Crystal, Space group, System, Method, Remark, Result, experiment
MnWO4, P2/c, spins ferromagnetic, PBE+U, -, maximum local spin moment 4.461 μ_B, "MnWO4 (wolframite, monoclinic P2/c): ordered moment 4.5 μB (for Mn, 9 K, neutron diffraction)"
orthorhombic V2S5, No. 65, at 1.5 GPa, DFT-PBE, -, average DOS within approximately ±0.2 eV of the Fermi level 0.518 states/eV per atom; electron spin polarization in an energy window around E_F 16.33 %; maximum local spin moment 0.599 μ_B, -
cubic GaSb, No. 221, -, RPBE, -, V/N 25.4 Å³ per atom, -
orthorhombic Ca3Mn2O7, No. 36, "+3% uniaxial strain along [001], other dimensions held", DFT-r2SCAN, -, mean distance to the closest neighbouring atom 2.011 Å; minimum distance from Mn to its nearest neighbors 1.892 Å; d_max from Mn to its first coordination shell 1.927 Å, -
hexagonal ordered W0.5Mo0.5S2, No. 187, +1.5% biaxial strain in the (0001) plane, PBE0@PBE, -, calculated smallest direct gap 2.579 eV, "unstrained W0.5Mo0.5S2 (alloy, P63/mmc): smallest direct gap 1.92 eV (80 K, reflectance)"
Bi3Sb3SeS2Te6, -, "sheet, -0.8% biaxial strain in its plane", DFT (LDA), -, "energy difference ΔE with respect to the unstrained lattice 1.049 meV atom⁻¹; average in-plane stress σ_2D (+ tensile, − compressive) -0.679 N/m", -
Na5LiS6, Amm2, +2.4% biaxial strain in the (010) plane, DFT-PBEsol, -, directional harmonic mean hole mass ⟨1/m_h*⟩⁻¹ 0.950 m₀; energy difference ΔE with respect to the unstrained lattice 4.111 meV atom⁻¹; mean biaxial stress (tension positive) 1.410 GPa, -
Ga3As2Sb, Imm2, -, DFT-PBEsol, -, softest optical mode frequency at q = 0 (negative if unstable) 59.14 cm^-1, -
FeB-type TiSi, -, +2% uniaxial strain along [100], DFT-PBE, -, calculated band gap E_g 0.00 eV, "unstrained TiSi (Pnma): band gap 0 eV (metallic, no gap)"
tetragonal ordered Hf0.5Zr0.5O2, No. 119, -, HSE06@PBE, -, calculated band gap E_g 6.04 eV, -
orthorhombic ordered Zr0.5Ti0.5Si, No. 26, -, DFT-PBEsol, -, average DOS within approximately ±0.2 eV of the Fermi level 0.306 states/eV per atom, -
trigonal VHfTaSe6, No. 156, "+3% biaxial strain in the (0001) plane, other dimensions held", optB88-vdW, -, total magnetic moment per atom 0.13 μ_B/atom, -
TaNbS2Te2, P-6m2, -1.5% biaxial strain in the (0001) plane, PBE+D3(BJ), -, relative change in the (0001) interplanar spacing 1.289 %, -
InAlN2, P-6m2, -, MACE-MPA-0 (machine-learned potential), -, V/N 13.0 Å³ per atom, -
monoclinic LiVO3, No. 15, +3% uniaxial strain along [001], DFT-PBEsol, -, d_max from Li to its first coordination shell 2.323 Å; ⟨ε_⊥⟩ -1.052 %, -
wurtzite AlAs, P63mc, -, GW (G₀W₀@PBEsol), "doubtful: the k-points may have missed a band edge, or a crossing of bands", calculated band gap E_g 2.33 eV, "AlAs (sphalerite, F-43m): band gap 2.23 eV (298 K)"
tetragonal NbN, No. 109, -0.75% biaxial strain in the (001) plane, DFT-PBE, -, softest optical mode frequency at q = 0 (negative if unstable) 217.6 cm^-1, -
tetragonal ordered Nb0.5Ta0.5Co3, No. 123, -, SevenNet-l3i5 (machine-learned potential), -, elastic stiffness coefficient c44 82.49 GPa; ν (Hill average) 0.364; polycrystalline P-wave velocity 5.491 km s⁻¹; polycrystalline transverse sound velocity 2.540 km s⁻¹; elastic Debye temperature θ_D 371.0 K, -
rhombohedral MgSnO3, No. 160, +2% biaxial strain in the (0001) plane, DFT (LDA), -, calculated band gap E_g 0.00 eV, "MgSnO3 (phase not stated): optical gap 3.38 eV (film, direct allowed, spray-deposited from 1:1 Mg:Sn solution, annealed at 500 C, Tauc plot)"
tetragonal ordered Sc0.5Ga0.5N, No. 123, on the lattice of ScInN2, DFT (LDA), doubtful, average DOS within approximately ±0.2 eV of the Fermi level 0.066 states/eV per atom, -
monoclinic CuGaCl4, No. 10, -, GW (G₀W₀@PBEsol), -, calculated band gap E_g 1.81 eV, -
trigonal InGaSbAs3, No. 156, -, PBE+D3, -, calculated band gap E_g 0.00 eV, -
hexagonal Cu2NiSe3, No. 187, -, DFT-PBE, -, V/N 20.0 Å³ per atom, -
layered hexagonal ScN, -, -, DFT-PBE, -, softest optical mode frequency at q = 0 (negative if unstable) 221.3 cm^-1, -